Task: estimate the HSEsol result for orthorhombic ZnV₂O₆ (Amm2, orthorhombic) (at 2 gigapascals).
Answer: calculated lowest direct bandgap 3.217 eV
Measurements on ZnV2O6 (C2/m) at ambient pressure find a smallest direct gap of 2.6 eV (powder, diffuse reflectance).

Task: estimate the r²SCAN result for rhombohedral Zr₂VGa₃ (R3̄m, rhombohedral).
Answer: calculated energy gap 0.00 eV

Task: estimate the r²SCAN result for monoclinic Cd₂Si₂PAs₃ (C2, monoclinic).
Answer: ΔH_f -0.23 eV atom⁻¹

Task: estimate the GGA-PBEsol result for monoclinic Nb₆Al₂InC₃ (Cm, monoclinic).
Answer: speed of sound (longitudinal, polycrystalline) 6.856 km/s, polycrystalline shear wave velocity 4.051 km/s and Θ_D (elastic) 545.3 K

Task: estimate the GGA-PBEsol result for trigonal Y₂CN₂O₂ (P3̄m1, trigonal) (in the Lu₂CN₂O₂ lattice) (remark: without LO-TO splitting).
Answer: highest-frequency Γ mode without LO–TO splitting 2180 cm⁻¹

Q: What does Stillinger-Weber (force field) give for CdZn2SeTe2 (I-4m2)?
A: The incompressibility is 56 GPa.

Task: estimate the GGA-PBEsol result for rock-salt MgSe (Fm-3m).
Answer: cell volume per atom 20.2 Å³/atom

Task: estimate the HSE12s result for trigonal Pt₃Ag₂Cu (P3̄m1, trigonal).
Answer: incompressibility 178 GPa

Q: What does HSE06+D3(BJ) give for orthorhombic Lu₂S₂BrI (Pmm2, orthorhombic) (remark: without LO-TO splitting)?
A: The highest-frequency Γ mode without LO–TO splitting is 334 cm⁻¹.

Q: What does B1WC give for trigonal RbLi₅Bi₂ (P3m1, trigonal)?
A: The calculated energy gap is 0.51 eV.

Task: estimate the AFQMC result for tetradymite (Bi₂Te₂S) (R3̄m, rhombohedral).
Answer: crystal binding energy relative to isolated atoms 2.944 eV atom⁻¹

Task: estimate the HSE result for TaVPd10 (C2/m).
Answer: cell volume per atom 15.0 Å³/atom

Task: estimate the SCAN result for ScTaAg (P4/nmm).
Answer: cell volume per atom 18.8 Å³/atom

Task: estimate the HISS result for monoclinic PbCd₃Se₂Te₂ (Cm, monoclinic).
Answer: calculated energy gap 1.78 eV

Q: What does optB86b-vdW give for trigonal Sn₃ZrS₇Te (P3m1, trigonal)?
A: The N(E) within ~0.4 eV of E_F is 0.173 states/eV per atom.

Task: estimate the GW (G₀W₀@HSE06) result for monoclinic B₂Cl₃I₃ (Pm, monoclinic) (at 1.5 gigapascals).
Answer: calculated energy gap 5.40 eV

Q: What does r²SCAN give for HgY (Pm-3m)?
A: The calculated energy gap is 0.00 eV.

Task: estimate the HSEsol result for trigonal MgZn₅O₆ (P3̄m1, trigonal) (at 6 gigapascals).
Answer: calculated energy gap 3.27 eV

Q: What does SevenNet-0 (machine-learned potential) give for InB4P3As2 (R3m) (at 1.5 GPa)?
A: The cell volume per atom is 14.9 Å³/atom.

Task: estimate the r²SCAN result for orthorhombic Ta₂PtPd (Cmmm, orthorhombic).
Answer: N(E) within ~0.2 eV of E_F 0.612 states/eV per atom, average Fermi velocity 5.644 10⁵ m/s, Drude plasma energy ħω_p averaged over directions 6.235 eV and directionally averaged resistivity–mean free path product 8.276 10⁻¹⁶ Ω m²

Task: estimate the GGA-PBEsol result for monoclinic In₄AlGaP₂As₄ (Cm, monoclinic) ((001) plane strained biaxially by +0.75%).
Answer: cell volume per atom 25.7 Å³/atom

Task: estimate the revTPSS result for rutile-type IrO₂ ([100] axis strained uniaxially by +1%).
Answer: cell volume per atom 10.8 Å³/atom
When unstrained IrO2 (P42/mnm) is measured, the volume is 10.68 Å³/atom (diffraction).

Q: What does r²SCAN give for GaAlInBP4 (Pm)?
A: The ΔH_mix relative to GaAl₂BP₄ (Amm2) and GaIn₂BP₄ (Amm2) is 13.58 meV per atom.

Q: What does r²SCAN give for rhombohedral LaScSe₂ (R3̄m, rhombohedral)?
A: The N(E) within ~0.2 eV of E_F is 0.581 states/eV per atom, the average Fermi velocity is 5.495 10⁵ m/s, the Drude plasma energy ħω_p averaged over directions is 4.944 eV, the unscreened plasma energy in the basal plane is 4.753 eV, the unscreened plasma frequency along c is 5.305 eV and the directionally averaged resistivity–mean free path product is 13.95 10⁻¹⁶ Ω m².